Li₂NiV₃O₈ (space group P31c, #159) | r²SCAN | largest atomic spin magnetic moment 1.050 Bohr magnetons
CoPtNi₂Al₄ (space group I4/mmm, #139), -1.5% biaxial strain parallel to (001) | GGA-PBE | density of electronic states g(E) within roughly 0.2 eV on either side of the Fermi level 0.517 states/eV per atom | spin polarisation near the Fermi level -23.90 % | largest atomic spin magnetic moment 0.824 Bohr magnetons | E(ε) − E(0) 2.887 meV per atom | direction-averaged in-plane stress σip (positive for tension) -1.986 GPa
WMoS3Se (space group P3m1) | PBE+D3(BJ) | density 7.041 g/cm3 | average nearest-neighbor distance 2.426 Å | a-axis length 3.182 Å | c lattice constant 12.24 Å | average nearest-neighbor distance at the 6-coordinate W site 2.465 Å
Mo₃S₄Se₂ (space group P3m1, #156), in the Hf₃S₄Se₂ lattice | rev-vdW-DF2 (remark: doubtful) | density of electronic states g(E) within roughly 0.2 eV on either side of the Fermi level 0.664 states/eV per atom
Rb₄HfPtBr₁₂ (space group P3̄m1, #164) | SevenNet-0 (machine-learned potential) (remark: without LO-TO splitting) | highest Γ-point phonon frequency 200 cm^-1
In₂GaAs₃ (space group I4̄m2, #119), -2.4% biaxial strain parallel to (001) | GGA-PBE | a-axis length 4.166 Å | c lattice constant 18.57 Å | density 5.401 g/cm3 | average nearest-neighbor distance 2.574 Å | minimum first-shell distance around In 2.634 Å | maximum distance from In to its first-shell neighbors 2.641 Å
wurtzite CdSe (space group P6₃mc, #186), under uniaxial strain of +2% in the [0001] direction | GGA-PBE | E(ε) − E(0) 2.148 meV per atom | uniaxial stress σ (positive in tension) 1.154 GPa
L12 TiPd₃ (space group Pm3̄m, #221) | EAM (force field) | longitudinal wave velocity of the polycrystalline aggregate 4.402 km s⁻¹ | polycrystalline shear wave velocity 1.871 km s⁻¹ | Debye temperature (elastic) 251.4 K
Ba₂CoZnS₄ (space group P4/mmm, #123) | optB86b-vdW (remark: doubtful) | largest atomic spin magnetic moment 1.256 Bohr magnetons
Sc₄HfGeSi₂O₁₄ (space group Cm, #8) | r²SCAN | formation energy from the elements -3.4 eV atom⁻¹
Ti₄FeIr₂Ni (space group R3̄m, #166) | RPBE (remark: doubtful: it includes the strain energy of another functional's geometry) | formation energy from the elements -0.6 eV atom⁻¹
Al3GaN4 (space group Pm-3m), at 6 GPa | DFT-LDA | calculated lowest direct band-gap energy E_dir 1.943 eV [lab value: Al0.75Ga0.25N (alloy, wurtzite, P63mc): band gap 5.25 eV (film, 300 K, deep-UV photoluminescence)]
TaNbO₄ (space group Cmmm, #65) | GGA-PBEsol | a-axis length 6.976 Å | cell parameter along the b axis 6.981 Å | c lattice constant 2.876 Å | density 8.009 g/cm3 | average nearest-neighbor distance 2.012 Å
AuBiAsBr (space group R3m, #160), under uniaxial strain of +1.6% in the [11̄00] direction | PBE+D3(BJ) | density of electronic states g(E) within roughly 0.2 eV on either side of the Fermi level 0.126 states/eV per atom | E(ε) − E(0) 0.841 meV per atom | uniaxial stress σ (positive in tension) 0.547 GPa
LiLaSn₂O₆ (space group Fm3̄m, #225) | MACE-MPA-0+D3(BJ) (machine-learned potential) | atomic volume 13 Å3/atom
Nd₂NiPtO₆ (space group P2₁/c, #14) | PBE+U | atomic volume 12 Å3/atom
NbPtTe₄ (space group P2/m, #10), under 1.5 GPa | r²SCAN | density of electronic states g(E) within roughly 0.2 eV on either side of the Fermi level 0.612 states/eV per atom
Ca2Cd2O3S (space group P4/mmm) | GGA-PBEsol | formation energy from the elements -1.7 eV atom⁻¹
BaSnTe₂ (space group R3̄m, #166) | revPBE | C33 49.69 GPa | C44 27.49 GPa
ScSbSeTe₂ (space group R3m, #160) | PBE+D3(BJ) | formation energy from the elements -0.8 eV atom⁻¹
Li₄NCl (space group R3̄m, #166), -3% biaxial strain parallel to (0001) | DFT-LDA | direction-averaged optical dielectric constant 4.129
NiAl2 (space group P-3m1), -0.8% uniaxial strain along [0001] | GGA-PBEsol | a-axis length 2.786 Å | c lattice constant 5.999 Å | density 4.639 g/cm3 | average nearest-neighbor distance 2.446 Å | minimum first-shell distance around Al 2.446 Å | maximum distance from Al to its first-shell neighbors 2.446 Å
ScNbO₄ (space group P4̄m2, #115) | HSEsol | calculated lowest direct band-gap energy E_dir 3.497 eV [lab value: ScNbO4 (P2/c): optical gap 4.8 eV (from a fit with excitons, not a Tauc plot, at room temperature, by diffuse reflectance, on a powder)]
ScPb2AsO6 (space group Imm2) | RPBE (remark: doubtful) | electron band mass 0.53 m₀
NaAuClI (space group Pmm2, #25) | PBE+D3(BJ) | electron band mass 0.24 m₀
MgZnO₂ (space group Cmmm, #65) | r²SCAN | formation energy from the elements -2.3 eV atom⁻¹
PdPt₄Ni₃ (space group P4mm, #99) | EAM (force field) | bulk modulus 222 GPa
Zr₃SiC₄ (space group P4̄3m, #215) | SevenNet-l3i5 (machine-learned potential) | bulk modulus 139 GPa
ScGa₃O₆ (space group Cm, #8), +2% biaxial strain parallel to (001) | GFN1-xTB (tight binding) | atomic volume 11 Å3/atom
Na3VO4 (space group I-42m), +2.4% biaxial strain in the (001) plane, other dimensions held | SevenNet-l3i5 (machine-learned potential) | E(ε) − E(0) 5.043 meV per atom | direction-averaged in-plane stress σip (positive for tension) 2.053 GPa
A15 V₃Ga (space group Pm3̄n, #223), under +1.12% shear between [110] and [001] | r²SCAN | density of electronic states g(E) within roughly 0.2 eV on either side of the Fermi level 1.698 states/eV per atom | E(ε) − E(0) 0.061 meV per atom | shearing stress 0.156 GPa
Na₃H₆TaO₇ (space group R3, #146), +2.4% equibiaxial strain in (0001), other strain components zero | HSE | calculated lowest direct band-gap energy E_dir 6.029 eV